r2SCAN meta-GGA predicts that Sc3Hf2Si3 (space group P6_3/mcm, #193) has a volume per atom of 19.2 Å^3/atom.
r2SCAN+D4 gives (PI3)(NH3) (space group Cm, #8) a volume per atom of 24.9 Å^3/atom.
r2SCAN meta-GGA predicts that NaYSnS4 (space group P4_122, #91) has a volume per atom of 25.1 Å^3/atom.
r2SCAN meta-GGA predicts that BaBe(PO4)F (space group Cc) has a volume per atom of 12.4 Å^3/atom. Experiment gives BaBe(PO4)F (P1) a volume of 12.49 Å³/atom (diffraction).
r2SCAN meta-GGA predicts that MnCoPdAl (space group F-43m, #216) has a volume per atom of 13.2 Å^3/atom.
DFT (PBE) gives KMg4Sb3 (space group R-3m, #166) a volume per atom of 31.1 Å^3/atom.
DFT (PBE) predicts that PrCo5P3 (space group Cmcm, #63) has a volume per atom of 13.1 Å^3/atom.
r2SCAN meta-GGA gives La4ZrSb5 (space group I4/m, #87) a volume per atom of 32.8 Å^3/atom.